Calculated properties

1. orthorhombic Sn2Pb3SeTe4 [Imm2], (100) face, thickness t = 8.9 Å: DFT (PBEsol) ionization potential 4.4 eV
2. tetragonal ordered Cd0.2Zn0.8S0.6Se0.4 [I-4m2], (100) face, thickness t = 3.9 Å: HSE06 hybrid DFT calculated band gap 3.0 eV
3. orthorhombic ordered AlP0.4As0.6 [Imm2]: mBEEF (remark: doubtful: it includes the strain energy of another functional's geometry) formation energy -0.7 eV per atom
4. tetragonal ScBa2O4 [I4/mmm]: DFT-LDA density of states within about 0.2 eV of the Fermi level 1.163 states/eV per atom
5. orthorhombic Al3Cu2PdZr2Sc [Amm2], In on the Pd site (In_Pd), substituted fraction x = 1/4: DFT (PBEsol) substitution energy 2.3 eV
6. tetragonal TaSiP [P4/nmm], (100) face, thickness t = 8.5 Å: r2SCAN meta-GGA mean distance to the nearest neighbour 2.502 Å, distance between the film's outermost nuclei 7.014 Å, shortest distance between two atoms 2.439 Å
7. NbFeNi2 [I4/mmm], (100) surface, 7.2 Å film: HSEsol density of states within about 0.2 eV of the Fermi level 0.430 states/eV per atom, spin polarisation near the Fermi level 4.62 %, largest spin moment on one atom 3.387 μB
8. tetragonal TlLi2AsSe4 [I-42m]: DFT-LDA elastic Debye temperature 153.2 K
9. tetragonal InNi5P [P4/mmm], As on the P site (As_P), substituted fraction x = 1/4: SevenNet-0 (machine-learned potential) substitution energy 1.0 eV
10. tetragonal Cr4CuSnSe8 [I-4m2], Te on the Se site (Te_Se) (next to 3 Cr and 1 Cu), substituted fraction x = 1/16: HISS net spin moment of the cell 23.88 μB, largest spin moment on one atom 3.196 μB
11. trigonal HgSbAs [P3m1]: DFT (PBEsol) lowest optical phonon at the zone centre (negative if imaginary) 70.80 cm⁻¹
12. trigonal Zn5MgS5Se [P3m1], neutral vacancy on the Zn sublattice (V_Zn) (site 5 of 5), 36-atom supercell: MN15 (remark: doubtful: the moment doesn't fit the electron count, so bands are partly filled on this k-mesh) calculated widest gap near the Fermi level 2.861 eV, calculated gap between filled and empty levels 0.000 eV, net spin moment of the cell 1 μB, largest spin moment on one atom 0.430 μB
13. Sr8Rh5 [Pm-3m], neutral Rh vacancy (site 3 of 3), 26-atom cell, Sr-rich: DFT (PBEsol) formation energy 0.1 eV
14. Sn3AsTe2, (110)-oriented slab, ~12 Å thick, indexed on the ordered crystal's axes, outermost Sn replaced by Ti: r2SCAN meta-GGA calculated band gap 0.0 eV
15. monoclinic SnW2S5Te [Cm]: rVV10 volume 23 Å³ per atom
16. tetragonal PdRh4La6 [I-42m], Ni on the Pd site (Ni_Pd), substituted fraction x = 1/4: DFT (PBEsol) density of states within about 0.4 eV of the Fermi level 0.652 states/eV per atom
17. Na2ZrTeO6 [R-3], V substituting for Zr, 1 in 4: DFT (PBEsol) net spin moment of the cell 0.999 μB, largest spin moment on one atom 0.913 μB
18. WMo3S3Se5 [Pm], Cl substituting for S (site 1 of 3), 1 in 6: HSE06+D3(BJ) (remark: doubtful: it includes the strain energy of another functional's geometry) substitution energy 1.5 eV
19. Ba2RhNi2 [R-3m], (11-20) surface, 4.2 Å film: r2SCAN meta-GGA work function 2.5 eV
20. CoRuCuAl3 [I4/mmm]: PET-OMat-S (machine-learned potential) formation energy -0.5 eV per atom
21. monoclinic ordered MoSe1.5Te0.5 [Pm], In on the Mo site (In_Mo) (next to 2 Mo, 5 Se and 1 Te), substituted fraction x = 1/8: MS0 density of states within about 0.4 eV of the Fermi level 0.296 states/eV per atom
22. orthorhombic CaCsHClF [Pmmm]: PET-MAD-S 1.6 (machine-learned potential) bulk modulus 33 GPa
23. monoclinic RhFeS4 [P2_1/c]: SevenNet-0 (machine-learned potential) volume 15 Å³ per atom
24. trigonal GaIn5Se3S3 [P3m1], Si on the Ga site (Si_Ga), substituted fraction x = 1/4: r2SCAN+D3(BJ) (remark: doubtful: the moment doesn't fit the electron count, so bands are partly filled on this k-mesh) net spin moment of the cell 0.777 μB, largest spin moment on one atom 0.101 μB
25. tetragonal CuTiGeSi [P4/nmm], (100) face, thickness t = 10.8 Å: DFT (PBEsol) density of states within about 0.2 eV of the Fermi level 0.636 states/eV per atom
26. hexagonal Pd6LaSi4 [P-6m2], Ge on the Si site (Ge_Si) (9-fold site), substituted fraction x = 1/12: HSE06 hybrid DFT density of states within about 0.4 eV of the Fermi level 0.359 states/eV per atom
27. TaNi [P4/mmm], neutral Ni vacancy, 32-atom cell: BEEF-vdW density of states within about 0.4 eV of the Fermi level 0.939 states/eV per atom
28. Mg6IrPd2 [P-3m1], neutral Mg vacancy (next to 3 Ir, 7 Mg and 4 Pd), 36-atom cell, from the pure elements: HSE06 hybrid DFT (remark: doubtful: it includes the strain energy of another functional's geometry) formation energy 0.0 eV
29. GaN, Re on the Ga site (Re_Ga), substituted fraction x = 1/18: r2SCAN+rVV10 calculated widest gap near the Fermi level 2.458 eV, calculated gap between filled and empty levels 0.000 eV [experimental value: undoped GaN (hexagonal, P63mc): band gap 3.44 eV (298 K)]
30. monoclinic ordered Hf0.75Ti0.25C [C2/m], Zr on the Ti site (Zr_Ti), substituted fraction x = 1/6: r2SCAN meta-GGA lattice constant a 5.621 Å, lattice constant b 3.245 Å, lattice constant c 21.22 Å, mean distance from the doped site to its 6 nearest neighbours 2.302 Å, change in volume per atom 1.056 %
31. cubic Co4YMg [F-43m]: r2SCAN meta-GGA calculated band gap 0.0 eV
32. CsCl-type MnNi: DFT (PBEsol) lattice constant a 2.869 Å [experimental value: a = 2.98 Å (diffraction)]